DFT results

With PBE0@PBE, we obtain for wurtzite magnesium sulfide (space group P6₃mc) a calculated energy gap of 5.20 eV. With LAK, we obtain for ZrTi7Si8 (space group Pmmm) a calculated energy gap of 0.00 eV. Measurements on LuBi (Fm-3m) find a band gap of 0 eV (metallic, no gap). Calculations on NaCl-type lutetium bismuthide with WC yield a calculated energy gap of 0.00 eV. When Al2GaN3 (alloy, P63mc) is measured, the band gap is 4.87 eV (film, optical transmittance and reflectance). With HSE06@PBE, we obtain for Al₂GaN₃ (space group Cm) (Cm order with 50% unlike pairs) a calculated energy gap of 4.71 eV. Calculations on PtRh (space group R3̄m) (+3.6% shear strain between [1-100] and [11-20]) with DFT-LDA yield a calculated energy gap of 0.00 eV. Calculations on WReS4 (space group P-6m2) with DFT-LDA yield a calculated energy gap of 0.00 eV. Calculations on HgCdMgSe₃ (space group P3m1) with mBJ yield a calculated energy gap of 1.25 eV. Experiment gives Ta2O5 (Amm2) a band gap of 4.0 eV (powder, diffuse reflectance). With HSE06@PBE, we obtain for tantalum pentoxide (space group I4/mmm) a calculated energy gap of 3.46 eV. With PBE+U, we obtain for Ti₂ZnMgO₆ (space group C2/c) a calculated energy gap of 3.86 eV. With TPSS, we obtain for TiZrHf₂Si₄ (space group Pm) (+0.8% biaxial strain in the (010) plane) a calculated energy gap of 0.00 eV. With HSE06@PBE, we obtain for a sheet of Sb2O2ClBr (+4.8% uniaxial strain in its plane, at right angles to a shortest lattice vector) a calculated energy gap of 2.75 eV. With DFT-LDA, we obtain for MgHgSeTe (space group R3m) (+4.5% shear strain between [11-20] and [0001]) a calculated energy gap of 0.31 eV.